{"compound": "post-aragonite barium carbonate", "system": "evaluated at temperature T = 300 K", "method": "DFT-r2SCAN", "lattice thermal conductivity [W/mK]": 1.4, "kL (no isotope scattering) [W/mK]": 1.4, "polycrystalline lattice thermal conductivity (100 nm grain size) [W/mK]": 1.3, "phonon thermal diffusivity Dph [mm²/s]": 0.69, "CV per unit volume [MJ/(m³ K)]": 2.06, "heat-capacity-weighted anharmonic linewidth (% of frequency)": 7.8, "observed": "BaCO3 (Pnma): thermal conductivity = 2.3 W/(m K) (polycrystal, 99% dense, 308 K, steady state)"}
{"compound": "monoclinic scandium(III) selenide", "space_group": "C2/c, monoclinic", "system": "evaluated at temperature T = 300 K", "method": "DFT-r2SCAN", "κL,a [W/mK]": 3.7, "κL,b [W/mK]": 3.6, "c-axis lattice thermal conductivity [W/mK]": 4.4}
{"compound": "orthorhombic CeN5Si3", "space_group": "P212121, orthorhombic", "system": "evaluated at temperature T = 600 K", "method": "DFT-r2SCAN", "lattice thermal conductivity [W/mK]": 4.1, "kL (no isotope scattering) [W/mK]": 4.1, "polycrystalline lattice thermal conductivity (100 nm grain size) [W/mK]": 3.1, "phonon thermal diffusivity Dph [mm²/s]": 1.4, "CV per unit volume [MJ/(m³ K)]": 2.99, "heat-capacity-weighted anharmonic linewidth (% of frequency)": 1.8}
{"compound": "monoclinic ClLuO3Ti", "space_group": "C2/m, monoclinic", "system": "evaluated at temperature T = 600 K", "method": "DFT-r2SCAN", "lattice thermal conductivity [W/mK]": 2.2, "kL (no isotope scattering) [W/mK]": 2.2, "polycrystalline lattice thermal conductivity (100 nm grain size) [W/mK]": 1.9, "phonon thermal diffusivity Dph [mm²/s]": 0.80, "CV per unit volume [MJ/(m³ K)]": 2.69, "heat-capacity-weighted anharmonic linewidth (% of frequency)": 6.1}
{"compound": "orthorhombic AgO8Ta3", "space_group": "Ibam, orthorhombic", "system": "evaluated at temperature T = 300 K", "method": "DFT-r2SCAN", "lattice thermal conductivity [W/mK]": 3.0, "kL (no isotope scattering) [W/mK]": 3.0, "polycrystalline lattice thermal conductivity (100 nm grain size) [W/mK]": 2.7, "phonon thermal diffusivity Dph [mm²/s]": 1.1, "CV per unit volume [MJ/(m³ K)]": 2.83, "heat-capacity-weighted anharmonic linewidth (% of frequency)": 3.3}
{"compound": "SrZnF4", "space_group": "I41/a", "system": "at 300 K", "method": "DFT-r2SCAN", "lattice thermal conductivity [W/mK]": 1.9, "kL (no isotope scattering) [W/mK]": 1.9, "polycrystalline lattice thermal conductivity (100 nm grain size) [W/mK]": 1.6, "phonon thermal diffusivity Dph [mm²/s]": 0.74, "CV per unit volume [MJ/(m³ K)]": 2.54, "heat-capacity-weighted anharmonic linewidth (% of frequency)": 5.4}
{"compound": "SrTiGeO5", "space_group": "P21/c", "system": "at 300 K", "method": "DFT-r2SCAN", "κL,a [W/mK]": 4.4, "κL,b [W/mK]": 3.7, "c-axis lattice thermal conductivity [W/mK]": 3.3}
{"compound": "Sr2MnAsO6", "space_group": "I4/m", "system": "at 600 K", "method": "r2SCAN+U", "lattice thermal conductivity [W/mK]": 2.8, "kL (no isotope scattering) [W/mK]": 2.8, "polycrystalline lattice thermal conductivity (100 nm grain size) [W/mK]": 2.5, "phonon thermal diffusivity Dph [mm²/s]": 0.84, "CV per unit volume [MJ/(m³ K)]": 3.38, "heat-capacity-weighted anharmonic linewidth (% of frequency)": 6.1}